Calculated properties

MgMnF₅ (P-1, No. 2)
functional: r²SCAN+U
volume: 12.4 Å³/atom

Ta₄CoSi (I422, No. 97)
functional: r²SCAN
volume: 15.7 Å³/atom

Na₆Si₂O₆(O₂) (P1, No. 1)
functional: r²SCAN
volume: 12.2 Å³/atom

USbS (P4/nmm, No. 129)
functional: r²SCAN+rVV10
volume: 24.3 Å³/atom

CaLaCrO₄ (Aem2, No. 39)
functional: r²SCAN
volume: 12.7 Å³/atom

La3Re2N6 (I4/mmm)
functional: r²SCAN
volume: 14.1 Å³/atom

beta-GaO(OH)
functional: r²SCAN
volume: 7.9 Å³/atom
measured: GaO(OH) (Pnma): volume 8.21 Å³/atom (303 K, diffraction)

Ta3BeN (Cmcm)
functional: r²SCAN
volume: 13.1 Å³/atom

Lu₂Ti₂O₅Se₂ (Cmmm, No. 65)
functional: r²SCAN
volume: 17.2 Å³/atom

Ba₃FeS₅ (I4/mcm, No. 140)
functional: r²SCAN
volume: 27.0 Å³/atom
measured: Ba3FeS5 (Pnma): volume 27.94 Å³/atom (diffraction)

Co₂RuPd₂ (I4/mmm, No. 139)
functional: r²SCAN
volume: 13.2 Å³/atom

La₄Mn₂P₂O₅ (P-4m2, No. 115)
functional: r²SCAN
volume: 18.4 Å³/atom

Y₂CoRuO₆ (P2₁/c, No. 14)
functional: r²SCAN+U
volume: 11.4 Å³/atom

NaIn5Se4S4 (F-43m)
functional: r²SCAN+rVV10
volume: 24.8 Å³/atom

SrNi₅As₃ (Cmcm, No. 63)
functional: r²SCAN
volume: 14.9 Å³/atom

CdBi (R-3m, No. 166)
functional: r²SCAN
volume: 36.4 Å³/atom